Simulation summary

| formula | symmetry | system | theory | remark | result | observed |
|---|---|---|---|---|---|---|
| rock-salt yttrium arsenide | - | - | DFT-r2SCAN | - | E_form -1.82 eV atom⁻¹ | formation enthalpy -77.4 kcal/mol, or -1.68 eV/atom (NaCl structure) |
| MgAlNbWN4 | P3m1, No. 156 | - | DFT-r2SCAN | - | E_form -1.16 eV atom⁻¹ | - |
| SrFeAsO | I-4m2, No. 119 | - | DFT-r2SCAN | - | net magnetization 0.00 Bohr magnetons per atom | - |
| SrLa | Pbcm, No. 57 | - | DFT-r2SCAN | - | V/N 48.0 Å3/atom | - |
| Fe5AlB2 | I4/mcm, No. 140 | (213) surface plane | DFT-r2SCAN | - | E_surf 2.26 J m⁻² | - |
| kalininite (zinc thiochromite) | - | - | DFT-r2SCAN | - | shear modulus of elasticity 47 GPa; Young modulus 121 GPa | - |
| Bi2VTe5 | P4/mmm, No. 123 | - | r²SCAN+rVV10 | - | net magnetization 0.37 Bohr magnetons per atom | - |
| Na3GaAs2 | Ibam, No. 72 | light: sun, lifetime: 1, gap: G0W0, bands: semilocal | AMSET (on r²SCAN's bands) | - | electron mobility (μ_e) of the cell's absorber 25.7 cm² V⁻¹ s⁻¹; hole mobility in the cell 7.2 cm² V⁻¹ s⁻¹ | - |
| Fe2CuAuP2 | P4mm, No. 99 | - | r²SCAN+rVV10 | - | E_form -0.10 eV atom⁻¹ | - |
| NaBe4N3 | Cmcm, No. 63 | - | DFT-r2SCAN | - | theoretical density 2.66 g/cc; formation energy with respect to competing phases -31 meV atom⁻¹; cohesive energy 4.90 eV atom⁻¹ | - |
| PbCu2O3 | Cmme, No. 67 | - | DFT-HSE06 | - | calculated band gap E_g 2.66 eV | - |
| magnesium thiochromite | Fd-3m, No. 227 | - | DFT-r2SCAN | - | V/N 18.8 Å3/atom | - |
| NiSiO4 | Cmcm | - | r²SCAN+U | - | net magnetization 0.21 Bohr magnetons per atom | - |
| Sr2LaGaS5 | Pnma, No. 62 | - | DFT-r2SCAN | - | theoretical density 4.09 g/cc; formation energy with respect to competing phases 38 meV atom⁻¹; cohesive energy 4.81 eV atom⁻¹ | - |
| Al2V2O7 | P-1, No. 2 | - | DFT-r2SCAN | - | V/N 9.4 Å3/atom | - |
| NaCu2O2 | Pnma, No. 62 | - | DFT-r2SCAN | - | V/N 11.8 Å3/atom | - |
| rock-salt BaSe | Fm-3m | - | DFT-HSE06 | - | calculated band gap E_g 2.83 eV | band gap 3.7 eV |
| Ba4Sb2S | I-42d, No. 122 | - | a fit to the RPA's screening (on r²SCAN's bands) | - | range-separation parameter μ 1.15 Å⁻¹ | - |
| ZnPdScF7 | Pmmm, No. 47 | - | DFT-r2SCAN | - | theoretical density 4.09 g/cc; formation energy with respect to competing phases 222 meV atom⁻¹; cohesive energy 4.26 eV atom⁻¹ | - |
| LuTcN3 | Pnma, No. 62 | - | DFT-r2SCAN | - | E_form -0.70 eV atom⁻¹ | - |
| Mn3Co | Cmcm, No. 63 | (001) surface plane | DFT-r2SCAN | - | E_surf 1.98 J m⁻² | - |
| Bi2Se3 | Fd-3m | - | r²SCAN+rVV10 | - | theoretical density 5.86 g/cc; formation energy with respect to competing phases 295 meV atom⁻¹; cohesive energy 2.78 eV atom⁻¹ | Bi2Se3 (R-3m): cohesive energy 2.62 eV per atom (heats of formation); Bi2Se3 (tetradymite, R-3m): density 7.51 g/cm³ |
| HfTa3Mn3Fe4Zn | P3m1 | - | DFT-r2SCAN | - | shear modulus of elasticity 95 GPa; Young modulus 234 GPa | - |
| TiCo5Bi | P-3, No. 147 | - | DFT-r2SCAN | - | E_form -0.04 eV atom⁻¹ | - |
| Mg3Mn2N4 | Pmmn, No. 59 | - | DFT-HSE06 | - | calculated band gap E_g 0.00 eV | - |
| Nd2Pd3Sb4 | P-4m2, No. 115 | - | r²SCAN+rVV10 | 4f moments left out | net magnetization 0.00 Bohr magnetons per atom | - |
| TlTaS3 | Pnma, No. 62 | - | r²SCAN+rVV10 | - | theoretical density 6.96 g/cc; formation energy with respect to competing phases -36 meV atom⁻¹; cohesive energy 4.94 eV atom⁻¹ | - |
| KNi5Cu3 | P3 | - | DFT-r2SCAN | the magnetic order is undecided | largest local moment 0.82 Bohr magnetons; magnetization 0.26 T; modulus of the electron spin polarization P(E_F) 62 %; energetic preference for ferromagnetism over the lowest-lying alternative ordering 0.0 meV per magnetic atom | - |
| ZnTaN2 | R3m | - | DFT-r2SCAN | - | net magnetization 0.00 Bohr magnetons per atom | - |
| LaCo2Cu3 | P6/mmm, No. 191 | - | DFT-r2SCAN | - | V/N 15.1 Å3/atom | - |
| Fe2PdS4 | Cmmm, No. 65 | - | r²SCAN+rVV10 | - | V/N 17.4 Å3/atom | - |
| delafossite cuprous ferrite | - | - | r²SCAN+U | - | V/N 11.4 Å3/atom | volume 11.41 Å³/atom (diffraction) |